crystal, symmetry, method, atomic volume [Å³ per atom], expt.
Pt2SSe3, Pm, rev-vdW-DF2, 20.0, -
NbAl5, P6322, r²SCAN, 16.0, -
Pt2Zn3La, P6/mmm, GGA-PBEsol, 17.7, -
monoclinic Nb6C5, -, PET-OMAD-S (machine-learned potential), 12.0, volume 12.00 Å³/atom (diffraction)
In4GaAs5, Imm2, CHGNet 0.3.0 (machine-learned potential), 28.4, -
SnPt3PdTi4Si3, R3m, rSCAN, 17.5, -
Mn3Zn2LiO8, R3m, GGA-PBEsol, 9.9, -
GeScBiSe2Te2, Pmm2, GGA-PBE, 30.2, -
Ni2Co2W3Fe, Cmm2, MACE-MPA-0 (machine-learned potential), 12.6, -
ZrGeO4, C2/m, r²SCAN, 13.0, ZrGeO4 (I41/a): volume 10.41 Å³/atom (diffraction)
gamma-CuTi, P4/nmm, PET-MAD-S 1.6 (machine-learned potential), 14.1, volume 14.22 Å³/atom (diffraction)
AlGaS3, R3c, r²SCAN+D4, 17.5, -